First-principles data

With HISS, we obtain for the (100) surface of GaO [#71] (9.8 Å thick film) a calculated smallest valence-to-conduction band gap at the same k-point of 2.444 eV. Calculations on the (010) surface of FrPbSb [C2/m] (9.2 Å film) with HISS yield a calculated smallest valence-to-conduction band gap at the same k-point of 0.424 eV. With hybrid DFT (HSE06), we obtain for the (100) surface of RbO4Br [#62] (9.4 Å thick film) a calculated smallest valence-to-conduction band gap at the same k-point of 5.806 eV. Calculations on the (110) surface of ZnV2O6 [#38] (5.6 Å thick film) with DFT-PBEsol yield a calculated smallest valence-to-conduction band gap at the same k-point of 1.936 eV. Measurements on bulk ZnV2O6 (C2/m) find a smallest direct gap of 2.6 eV (powder, diffuse reflectance). With hybrid DFT (HSE06), we obtain for the (11-20) surface of LaAlWO6 [#149] (5.1 Å thick film) a calculated smallest valence-to-conduction band gap at the same k-point of 4.561 eV. With DFT (r2SCAN), we obtain for the (10-10) surface of Cs4BeP2 [#166] (8.6 Å thick film) a calculated smallest valence-to-conduction band gap at the same k-point of 0.444 eV. Calculations on the (100) surface of SrAgTaS4 [#11] (11.8 Å thick film) with rev-vdW-DF2 yield a calculated smallest valence-to-conduction band gap at the same k-point of 1.773 eV. With hybrid DFT (HSE06), we obtain for the (010) surface of CuCdAlS3 [Cm] (7.6 Å film) a calculated smallest valence-to-conduction band gap at the same k-point of 2.730 eV. With PBEsol+D3, we obtain for RbMgSbBr6 [#149] a calculated smallest valence-to-conduction band gap at the same k-point of 3.019 eV. Calculations on the (001) surface of monoclinic GeO2 [#14] (4.4 Å thick film) with HISS yield a calculated smallest valence-to-conduction band gap at the same k-point of 4.507 eV. When bulk GeO2 (rutile, P42/mnm) is measured, the band gap is 4.68 eV. Calculations on the (010) surface of Ca2PF [#59] (4.2 Å thick film) with hybrid DFT (HSE06) yield a calculated smallest valence-to-conduction band gap at the same k-point of 0.985 eV. Calculations on the (110) surface of CsBeCl3 [#12] (20.9 Å thick film) with HSE12 yield a calculated smallest valence-to-conduction band gap at the same k-point of 6.960 eV. Calculations on PbCdSe2 [#186] with rSCAN yield a calculated smallest valence-to-conduction band gap at the same k-point of 1.605 eV. Calculations on a nanosheet of Sn3S2Se4 [#12] (1 ML) with HSE06@PBE yield a calculated smallest valence-to-conduction band gap at the same k-point of 1.618 eV. Calculations on Cu2HgSiS4 [#121] with HSEsol+SOC yield a calculated smallest valence-to-conduction band gap at the same k-point of 1.561 eV. Calculations on the (010) surface of high-pressure orthorhombic FeP4 (10.1 Å thick film) with HISS yield a calculated smallest valence-to-conduction band gap at the same k-point of 1.588 eV. In experiments on bulk FeP4 (monoclinic, P21/c), the band gap is 0.32 eV (300 K, thermal gap, twice the resistivity activation energy, resistivity vs temperature).